{"compound": "Cd3S2Te", "space_group": "Imm2", "method": "HISS+SOC", "computed band gap Eg [eV]": 1.67}
{"compound": "TaSnO3", "space_group": "C2", "system": "(100) surface plane, 5.2 Å film", "method": "HSE06", "computed band gap Eg [eV]": 1.75}
{"compound": "orthorhombic yttrium orthoferrite", "system": "(001) surface plane, 10.3 Å film", "method": "HSE06", "remark": "doubtful: the run may have ended in a false, metastable or unconverged electronic or spin state", "computed band gap Eg [eV]": 1.81, "lab value": "YFeO3 (Pnma): band gap = 2.6 eV (n-type)"}
{"compound": "MnIr2Te6", "space_group": "C2/m", "system": "(010) surface plane, 5.9 Å film", "method": "HSEsol", "computed band gap Eg [eV]": 0.00}
{"compound": "Ge4Sn4SeSTe6", "space_group": "I4mm", "method": "SOGGA", "computed band gap Eg [eV]": 0.00}
{"compound": "IrNb", "system": "(101)-oriented slab, about 9 Å thick, with Ta for the outermost Nb", "method": "HSE06", "computed band gap Eg [eV]": 0.00}
{"compound": "Y2PtTe", "space_group": "R-3m", "system": "(11-20) surface, 8.2 Å film", "method": "r²SCAN+D3(BJ)", "computed band gap Eg [eV]": 0.00}
{"compound": "Ca3Sr2Ba4", "space_group": "C2/m", "system": "(010) surface plane, 9.3 Å film", "method": "HISS", "computed band gap Eg [eV]": 0.00}
{"compound": "ZnCu2SiS3Te", "space_group": "Cc", "method": "HSE06", "computed band gap Eg [eV]": 1.10}
{"compound": "Ga3CuEu", "space_group": "I4mm", "system": "(100) surface plane, 4.2 Å film", "method": "HSE06", "remark": "not the ground state", "computed band gap Eg [eV]": 0.00}
{"compound": "HgSnCs2Br6", "space_group": "R-3", "method": "PBEsol", "remark": "doubtful: the gap is so narrow that the bands may be crossed or inverted", "computed band gap Eg [eV]": 0.08}
{"compound": "SrTe2", "space_group": "C2/c", "method": "HSEsol", "computed band gap Eg [eV]": 0.70}
{"compound": "CsHSe", "space_group": "P21/m", "method": "PBEsol", "computed band gap Eg [eV]": 2.63}
{"compound": "Mg3Ba", "space_group": "Fm-3m", "method": "N12-SX", "computed band gap Eg [eV]": 0.00}
{"compound": "ThNCl (thorium nitride chloride)", "space_group": "P4/nmm", "method": "HSE12+SOC", "computed band gap Eg [eV]": 4.06, "lab value": "band gap = 3.79 eV (UV-vis diffuse reflectance)"}
{"compound": "TaTiSb", "space_group": "I4/mmm", "method": "HSE06", "computed band gap Eg [eV]": 0.00}